[TPSS] CoPd3Ni2 (Amm2), under biaxial strain of +3% in the (001) plane: magnetic moment = 0.74 μB/atom
[PET-OMat-S (machine-learned potential)] R8 Ge (R-3): volume = 21.7 Å³/atom [measured: Ge (Fd-3m): volume 22.64 Å³/atom (298 K, diffraction)]